Calculated properties

Formula & Space group & System & Theory & Result & experiment \\
\hline
2H-tungsten diselenide & - & applied [112̄0]–[11̄00] shear of +1.2% & rVV10 & lowest optical phonon at the zone centre (negative if imaginary) 20.51 cm⁻¹ & - \\
Ca2SeS2 & C2/m & - & r²SCAN & lowest optical phonon at the zone centre (negative if imaginary) 46.61 cm⁻¹ & - \\
beryllium selenide & P3̄m1 & - & SevenNet-l3i5+D3(BJ) (machine-learned potential) & lowest optical phonon at the zone centre (negative if imaginary) 80.97 cm⁻¹ & - \\
YRu2Ga2C & P4/mmm & - & PBEsol & lowest optical phonon at the zone centre (negative if imaginary) 102.1 cm⁻¹ & - \\
ordered Cd₀.₈Hg₀.₂Se₀.₂Te₀.₈ & I4̄m2 & - & vdW-DF & lowest optical phonon at the zone centre (negative if imaginary) 23.85 cm⁻¹ & - \\
TaNbPt2Pd8 & C2/m & +4.5% uniaxial strain along [100] & r²SCAN & lowest optical phonon at the zone centre (negative if imaginary) 41.70 cm⁻¹ & - \\
Al₄LaY & F4̄3m & - & PET-OMat-S (machine-learned potential) & lowest optical phonon at the zone centre (negative if imaginary) 127.8 cm⁻¹ & - \\
Rb3BAs2 & C2/c & +1.8% shear strain between [001] and [010] & r²SCAN & lowest optical phonon at the zone centre (negative if imaginary) 43.03 cm⁻¹; mean electronic relative permittivity 4.197; long-wavelength refractive index (mean over directions) 2.049 & - \\
AgSbSe₃ & Cmcm & - & r²SCAN & lowest optical phonon at the zone centre (negative if imaginary) -53.66 cm⁻¹ & - \\
CGeSn₄ & Cm & - & PET-OMAD-S (machine-learned potential) & lowest optical phonon at the zone centre (negative if imaginary) 42.89 cm⁻¹ & - \\
Li3TaSSe3 & R3m & - & MACE-MPA-0+D3(BJ) (machine-learned potential) & lowest optical phonon at the zone centre (negative if imaginary) 51.81 cm⁻¹ & - \\
IrTi₂ & I4/mcm & - & r²SCAN & lowest optical phonon at the zone centre (negative if imaginary) 98.75 cm⁻¹ & - \\
Heusler TiCo2Al & Fm-3m & - & SOGGA & lowest optical phonon at the zone centre (negative if imaginary) 230.8 cm⁻¹ & - \\
ordered LiCaP₀.₅As₀.₅ & P6̄m2 & - & PBEsol & lowest optical phonon at the zone centre (negative if imaginary) 68.56 cm⁻¹; mean electronic relative permittivity 9.269; long-wavelength refractive index (mean over directions) 3.045 & - \\
NaCl-type gallium nitride & - & biaxial ε∥ = +1.5%, (110) plane & PBEsol & lowest optical phonon at the zone centre (negative if imaginary) 161.0 cm⁻¹ & - \\
FGaSe & R3m & at 6 GPa & LDA & lowest optical phonon at the zone centre (negative if imaginary) 141.3 cm⁻¹ & - \\
Au₂BaMgZn & I4̄m2 & - & MACE-MPA-0 (machine-learned potential) & lowest optical phonon at the zone centre (negative if imaginary) 58.52 cm⁻¹ & - \\
Zn6HfO8 & Fm-3m & - & MACE-MPA-0 (machine-learned potential) & lowest optical phonon at the zone centre (negative if imaginary) 57.45 cm⁻¹ & - \\
In5P2AsBi2 & R3m & on the lattice of In5P2AsSb2 & r²SCAN & lowest optical phonon at the zone centre (negative if imaginary) 15.73 cm⁻¹ & - \\
H₄NNaS₄W & I4̄ & - & optPBE-vdW & lowest optical phonon at the zone centre (negative if imaginary) -81.63 cm⁻¹ & - \\
K₂LiSb & R3m & - & HSEsol & lowest optical phonon at the zone centre (negative if imaginary) 90.14 cm⁻¹ & - \\
lithium gallium selenide & P4̄m2 & - & PET-MAD-S 1.6 (machine-learned potential) & lowest optical phonon at the zone centre (negative if imaginary) 80.88 cm⁻¹ & - \\
CdIn2SnAs4 & I-42m & - & PET-OMAD-S (machine-learned potential) & lowest optical phonon at the zone centre (negative if imaginary) 50.12 cm⁻¹; mean lattice thermal conductivity at 300 K 11.33 W/(m K); lattice thermal conductivity across the c axis at 300 K 11.36 W/(m K); lattice thermal conductivity along the c axis at 300 K 11.28 W/(m K); mean lattice thermal conductivity at 300 K with a single isotope of each element 11.48 W/(m K) & - \\
ordered Cs₁.₅Rb₀.₅NaSb & P3m1 & - & PET-OMAD-S (machine-learned potential) & lowest optical phonon at the zone centre (negative if imaginary) 31.11 cm⁻¹ & - \\
BaN₂Si & I4̄2d & - & HISS & lowest optical phonon at the zone centre (negative if imaginary) 90.00 cm⁻¹ & - \\
N₃Ta₄ & I4/mmm & uniaxial strain ∥ [001]: +1.6% & PET-OMat-S (machine-learned potential) & lowest optical phonon at the zone centre (negative if imaginary) 91.49 cm⁻¹ & - \\
ScTaN2O & Pmc21 & on the lattice of YTaN2O & PBEsol & lowest optical phonon at the zone centre (negative if imaginary) 15.35 cm⁻¹; mean electronic relative permittivity 8.971; long-wavelength refractive index (mean over directions) 2.995 & - \\
Sc2ZnAl3 & R-3m & - & LDA & lowest optical phonon at the zone centre (negative if imaginary) 121.6 cm⁻¹ & - \\
Hf2ZnN & P63/mmc & at 4.5 GPa & HSE06 & lowest optical phonon at the zone centre (negative if imaginary) 49.78 cm⁻¹ & - \\
CGa₂LaMo₂ & P4/mmm & - & HSE06 & lowest optical phonon at the zone centre (negative if imaginary) 129.5 cm⁻¹ & - \\
As₂BaNi₂ & P3̄m1 & - & PBEsol & lowest optical phonon at the zone centre (negative if imaginary) 90.93 cm⁻¹; resistivity from phonons at 300 K (in the basal plane) 17.62 μΩ cm; resistivity from phonons at 300 K (along c) 25.82 μΩ cm; electron-phonon coupling constant λ 0.338; electrons' mean free path at 300 K 7.024 nm & As2BaNi2 (I4/mmm): resistivity 70 μΩ cm (in the basal plane, 295 K, four-probe) \\
EuGe2-type barium disilicide & - & - & PBEsol & lowest optical phonon at the zone centre (negative if imaginary) 144.2 cm⁻¹ & - \\